CaFe3O6 [C2/m] / r2SCAN+U / calculated least direct gap 0.96 eV
α-NaVO3 / r2SCAN+U / calculated least direct gap 3.68 eV [experiment: band gap 3.1 eV (powder, 295 K, diffuse reflectance)]
BaCd(CO3)2 [P21/m] / DFT (r2SCAN) / calculated least direct gap 4.11 eV
Mg2SiSe4 [Pnma] / r2SCANh / calculated least direct gap 3.20 eV / density 3.99 g/cm³ / energy above competing phases -25 meV/atom
LiSbSiO4 [P21] / r2SCAN+U / calculated least direct gap 4.03 eV
ScAl3C3 [P63/mmc] / hybrid DFT (HSE06) / calculated least direct gap 2.30 eV
YZrI6 [P-62m] / hybrid DFT (HSE06) / calculated least direct gap 1.66 eV
AgCuB2S4 [R3] / HSEsol / calculated least direct gap 3.01 eV / density 3.65 g/cm³